r²SCAN predicts that the potassium scandium zirconium oxide KScZr₂O₆ in Amm2 has a mean atomic volume of 14.1 Å^3/atom. In experiments on unstrained B (R-3m), the volume is 7.32 Å³/atom (diffraction). CHGNet 0.3.0 (machine-learned potential) predicts that α-rhombohedral B (under uniaxial strain of +1.5% in the [11̄00] direction) has a mean atomic volume of 7.3 Å^3/atom. As measured, HgF2 (Fm-3m) at ambient pressure has a volume of 14.17 Å³/atom (diffraction). SevenNet-l3i5+D3(BJ) (machine-learned potential) gives the mercury fluoride HgF₂ in Fm3̄m (under an applied pressure of 10 GPa) a mean atomic volume of 13.4 Å^3/atom. PBEsol gives the Zr-Zn compound ZrZn₃ in P6₃/mmc a mean atomic volume of 15.7 Å^3/atom. Experimentally, CaClF (P4/nmm) has a volume of 17.23 Å³/atom (diffraction). LDA predicts that rorisite (CaClF) in P4/nmm has a mean atomic volume of 15.9 Å^3/atom. PBE gives the scandium cobalt germanide Sc₂CoGe₂ in C2/m a mean atomic volume of 17.2 Å^3/atom. PET-OMat-S (machine-learned potential) predicts that ilmenite CdSnO3 in R-3 (-1.5% uniaxial strain along [0001]) has a mean atomic volume of 13.5 Å^3/atom. PBE predicts that the barium zirconium titanium oxide Ba₂ZrTiO₆ in P4/mmm (ε_biax = -0.75% in the (001) plane) has a mean atomic volume of 13.9 Å^3/atom. vdW-DF-cx gives ordered Ge₀.₂₅Si₀.₇₅O₂ in Pmmm (ε_biax = +1.6% in the (001) plane) a mean atomic volume of 8.7 Å^3/atom. PET-OMat-S (machine-learned potential) predicts that LaAgO2 in P-6m2 (-1.5% biaxial strain in the (0001) plane) has a mean atomic volume of 18.0 Å^3/atom. PBEsol predicts that SrPbHf2O6 in Amm2 has a mean atomic volume of 13.7 Å^3/atom. Experimentally, unstrained Se2W (P63/mmc) has a volume of 20.15 Å³/atom (diffraction). GFN1-xTB (tight binding) gives 2H-Se₂W (ε_biax = -2.4% in the (0001) plane) a mean atomic volume of 18.1 Å^3/atom.